With r²SCAN, we obtain for MnPtAs [P4/nmm] a mass density of 10.88 g/cm³, a decomposition energy ΔE$_d$ (compound minus competing phases) of 311 meV per atom, an energy of cohesion of 4.25 eV/atom and a density of states at the Fermi level of 0.37 per eV per atom.

With r²SCAN+rVV10 with independent particles and G0W0's gap, where absorption reaches 1 per μm, we obtain for Rb$_2$O$_2$ (dirubidium peroxide) [Immm] (gap: G0W0, wavelength: 589, thickness: 500) (remark: by direct transitions alone, 0.44 eV above the indirect gap) a threshold energy hν for an absorption coefficient of 1 per micron of 4.98 eV.

With HSE, we obtain for Li$_4$BaAs$_2$ [R$\bar{3}$m] a theoretical bandgap of 1.24 eV.

With r²SCAN, we obtain for Ac$_2$CuNiO$_5$ [Cmmm] a maximum magnetic moment on an individual atom of 1.46 μ_B, a μ_0M_s of 0.00 T and an energy by which FM order is favored over the best competing order of -85 meV per magnetic atom.

Calculations on K$_3$TaS$_4$ [I$\bar{4}$3m] with HSE yield a theoretical bandgap of 3.46 eV.

With r²SCAN+rVV10, we obtain for Cs$_2$PtTe$_2$ [Immm] a formation energy of -0.98 eV/atom.

Calculations on Fe(OH)Cl [Pmc2$_1$] with GGA-PBE yield a formation energy of -0.85 eV/atom.

With GGA-PBE, we obtain for O3-Na$_3$Ni$_2$SbO$_6$ a maximum magnetic moment on an individual atom of 1.54 μ_B, a μ_0M_s of 0.00 T and an energy by which FM order is favored over the best competing order of -9 meV per magnetic atom.

With GGA-PBE, we obtain for CsSnVSe4 [P21] a mass density of 4.20 g/cm³, a decomposition energy ΔE$_d$ (compound minus competing phases) of 3 meV per atom and an energy of cohesion of 3.59 eV/atom.

With GGA-PBE, we obtain for C15 LaRu$_2$ a cell volume per atom of 19.1 Å³ per atom. When LaRu2 (Fd-3m) is measured, the volume is 19.10 Å³/atom (diffraction).

Calculations on Rb$_2$KWO$_3$F$_3$ [Fmm2] with r²SCAN yield a cell volume per atom of 18.0 Å³ per atom.

With r²SCAN, we obtain for Ba2EuWO6 [Fm-3m] a cell volume per atom of 15.6 Å³ per atom.

With r²SCAN, we obtain for ZnMoN$_2$ [R3m] a theoretical bandgap of 0.09 eV.

With r²SCAN, we obtain for KIr$_2$P$_2$ [I4/mmm] a cell volume per atom of 20.2 Å³ per atom.

Calculations on FeThO$_3$F$_2$ [C2/c] with r²SCAN yield a maximum magnetic moment on an individual atom of 3.08 μ_B, a μ_0M_s of 0.00 T and an energy by which FM order is favored over the best competing order of -1 meV per magnetic atom.

With r²SCAN, we obtain for orthorhombic mercury oxide a total magnetic moment per atom of 0.00 μB/atom.

With r²SCAN+U+rVV10, we obtain for Cr$_2$MoO$_6$ [P4$_2$/mnm] a theoretical direct gap E$_g$^dir of 1.35 eV.

With r²SCAN, we obtain for EuYbPCl [R3m] a mass density of 6.45 g/cm³, a decomposition energy ΔE$_d$ (compound minus competing phases) of 13 meV per atom, an energy of cohesion of 4.14 eV/atom and a density of states at the Fermi level of 0.58 per eV per atom.

Calculations on CuNi4O5 [Cmcm] with r²SCAN+rVV10 yield a total magnetic moment per atom of 0.00 μB/atom.

Calculations on SrO$_2$ (strontium dioxide) [I4/mmm] with r²SCAN yield a theoretical direct gap E$_g$^dir of 3.48 eV.

With r²SCAN, we obtain for RbPdAuCl₄ [C2/m, No. 12] a mass density of 4.08 g/cm³, a decomposition energy ΔE$_d$ (compound minus competing phases) of 44 meV per atom and an energy of cohesion of 2.94 eV/atom.

With r²SCAN, we obtain for La6N5F3 [R-3m] a mass density of 6.31 g/cm³ and an energy of cohesion of 5.86 eV/atom.

Calculations on CuNbO$_3$ [C2/m] with r²SCANh yield a total magnetic moment per atom of 0.00 μB/atom.

With r²SCAN+rVV10, we obtain for PH3S [P-1] a mass density of 1.51 g/cm³, a decomposition energy ΔE$_d$ (compound minus competing phases) of 33 meV per atom and an energy of cohesion of 2.81 eV/atom.

With r²SCAN, we obtain for K4Au5Bi [C2/m] a total magnetic moment per atom of 0.00 μB/atom.

Calculations on Rb$_3$Au$_8$Sn$_6$ [C2/m] with r²SCAN yield a total magnetic moment per atom of 0.00 μB/atom.

With r²SCAN+rVV10, we obtain for CsSnSbSe$_3$ [R3m] a mass density of 4.88 g/cm³, a decomposition energy ΔE$_d$ (compound minus competing phases) of 84 meV per atom and an energy of cohesion of 3.17 eV/atom.

Calculations on Rb$_2$BiTaO$_6$ [Fm$\bar{3}$m] with HSE yield a theoretical bandgap of 1.76 eV.

With r²SCAN, we obtain for Cs$_2$GaH$_4$I [I$\bar{4}$2m] a mass density of 3.57 g/cm³, a decomposition energy ΔE$_d$ (compound minus competing phases) of 34 meV per atom and an energy of cohesion of 2.47 eV/atom.

Calculations on Li$_4$Ba$_3$Ge$_2$N$_6$ [C2/m] with r²SCANh yield a theoretical direct gap E$_g$^dir of 3.07 eV and a mass density of 5.27 g/cm³.

Calculations on YPaBr$_8$ [P2/c] with r²SCAN+rVV10 yield a formation energy of -1.79 eV/atom.

Calculations on CsPdO$_2$ [Cmcm] with r²SCAN yield a maximum magnetic moment on an individual atom of 0.38 μ_B, a μ_0M_s of 0.12 T, an absolute spin polarisation at the Fermi level of 100 % and an energy by which FM order is favored over the best competing order of 0.0 meV per magnetic atom.